C7H8Cl2O4 (C2): calculated and measured properties

Volume
- calculated, r2SCAN+rVV10: 10.94 Å³/atom
- calculated, HSE06+D3: 11.35 Å³/atom
- calculated, r2SCAN+D3(BJ)-ATM: 11.28 Å³/atom
- calculated, r2SCAN+D3(BJ): 11.15 Å³/atom
- calculated, rVV10: 11 Å³/atom
- calculated, MACE-MPA-0+D3(BJ) (machine-learned potential): 12.54 Å³/atom
- expt.: 11.42 Å³/atom (100 K, diffraction)